{"compound": "rutile SnO2", "space_group": "P42/mnm", "system": "at 12 GPa", "method": "GLLB-SC", "electron effective mass m* [m₀]": 0.27, "lab value": "SnO2 (P42/mnm) at ambient pressure: electron mass 0.3 m_e (density-of-states)"}
{"compound": "tetragonal Cd2BeSSe2", "space_group": "I-4m2", "method": "LDA", "electron effective mass m* [m₀]": 0.11}
{"compound": "monoclinic lithium carbonate", "method": "PBEsol", "electron effective mass m* [m₀]": 1.81}
{"compound": "Al4PAsSb2", "space_group": "Pm", "method": "PBE", "electron effective mass m* [m₀]": 0.33}
{"compound": "trigonal ordered MoS0.25Se1.75", "space_group": "P3m1", "system": "+0.8% biaxial strain in the (0001) plane", "method": "GFN1-xTB (tight binding)", "remark": "doubtful: it relaxed to a cell whose proportions differ from the given one's by over 8%", "electron effective mass m* [m₀]": 0.88}
{"compound": "K2GaBO4", "space_group": "F-43m", "method": "r2SCAN", "electron effective mass m* [m₀]": 0.44}
{"compound": "Pb2Hg2S3Se", "space_group": "P3m1", "method": "PBEsol", "remark": "doubtful: the gap is so narrow that the bands may be inverted", "electron effective mass m* [m₀]": 0.11}
{"compound": "orthorhombic InGaAlAs3", "space_group": "Imm2", "method": "PBEsol", "electron effective mass m* [m₀]": 0.04}
{"compound": "monoclinic Sc2GeHfO7", "space_group": "Cm", "system": "+2% biaxial strain in the (001) plane, other dimensions held", "method": "r2SCAN", "electron effective mass m* [m₀]": 1.79}
{"compound": "InAlO3", "space_group": "R3c", "system": "+2% biaxial strain in the (0001) plane", "method": "PW91", "electron effective mass m* [m₀]": 0.27}
{"compound": "trigonal HfSi3O8", "space_group": "P3m1", "method": "r2SCAN", "electron effective mass m* [m₀]": 0.69}
{"compound": "cubic Tl3IrF6", "space_group": "Fm-3m", "method": "PBE", "electron effective mass m* [m₀]": 0.48}
{"compound": "KLaZr2O6", "space_group": "I-42m", "system": "+2.4% biaxial strain in the (001) plane", "method": "PBEsol", "electron effective mass m* [m₀]": 1.25}
{"compound": "3R-molybdenum diselenide", "space_group": "R3m", "system": "+0.75% biaxial strain in the (0001) plane", "method": "LDA", "electron effective mass m* [m₀]": 0.56, "lab value": "MoSe2 (1H monolayer, P63/mmc): electron mass 0.8 m_e (monolayer, temperature dependence of Shubnikov-de Haas oscillation amplitude)"}
{"compound": "MgGa2GeN4", "space_group": "I-4", "method": "GLLB-SC", "electron effective mass m* [m₀]": 0.22}
{"compound": "CsCl-type CsBr", "space_group": "Pm-3m", "system": "at 1 GPa", "method": "PBEsol+D3", "electron effective mass m* [m₀]": 0.40}
{"compound": "pyrochlore-type scandium disilicate", "system": "at 6 GPa", "method": "PBEsol", "electron effective mass m* [m₀]": 1.67}
{"compound": "TaVO5", "space_group": "Pmc21", "system": "on the lattice of TaNbO5", "method": "r2SCAN", "electron effective mass m* [m₀]": 1.20}
{"compound": "monoclinic Cd2Al3InSe8", "space_group": "C2", "method": "mBJ", "electron effective mass m* [m₀]": 0.26}
{"compound": "orthorhombic YZrNO2", "space_group": "Pmma", "method": "r2SCAN", "electron effective mass m* [m₀]": 0.47}
{"compound": "rhombohedral AlInGa2O6", "space_group": "R3", "method": "PBE", "electron effective mass m* [m₀]": 0.25}
{"compound": "LiC", "space_group": "Immm", "system": "+3% biaxial strain in the (010) plane, other dimensions held", "method": "PBEsol", "electron effective mass m* [m₀]": 0.62}
{"compound": "Mo2SSe3", "system": "sheet, +0.75% biaxial strain in its plane", "method": "GFN1-xTB (tight binding)", "electron effective mass m* [m₀]": 0.57}
{"compound": "CaH2O2", "system": "ultrathin sheet, on the lattice of CdH2O2", "method": "r2SCAN", "electron effective mass m* [m₀]": 0.77}
{"compound": "tetragonal Sc3GaAlN5", "space_group": "I4mm", "system": "-1.5% biaxial strain in the (001) plane", "method": "r2SCAN", "electron effective mass m* [m₀]": 0.26}
{"compound": "trigonal ordered Ga0.5Al0.5P", "space_group": "P3m1", "method": "PBEsol", "remark": "doubtful", "electron effective mass m* [m₀]": 0.33}
{"compound": "trigonal ScY2Al3N6", "space_group": "P3m1", "method": "vdW-DF-C09", "remark": "doubtful", "electron effective mass m* [m₀]": 1.18}
{"compound": "monoclinic ordered Ta1.5Nb0.5O5", "space_group": "Cm", "system": "-0.75% biaxial strain in the (100) plane", "method": "PBEsol", "remark": "doubtful", "electron effective mass m* [m₀]": 0.55}
{"compound": "rhombohedral Li2TaNbO6", "space_group": "R3", "system": "+4.5% uniaxial strain along [1-100], other dimensions held", "method": "PBEsol", "electron effective mass m* [m₀]": 0.87}
{"compound": "Ti2N2O", "space_group": "Cmc21", "system": "+1.2% shear strain between [100] and [001]", "method": "LDA", "electron effective mass m* [m₀]": 0.93}
{"compound": "CsGeI2Br", "space_group": "Pmmm", "system": "+2% uniaxial strain along [100], other dimensions held", "method": "PBE", "remark": "doubtful", "electron effective mass m* [m₀]": 0.21}
{"compound": "ordered InSe0.75S0.25", "system": "ultrathin sheet", "method": "r2SCAN", "electron effective mass m* [m₀]": 0.21}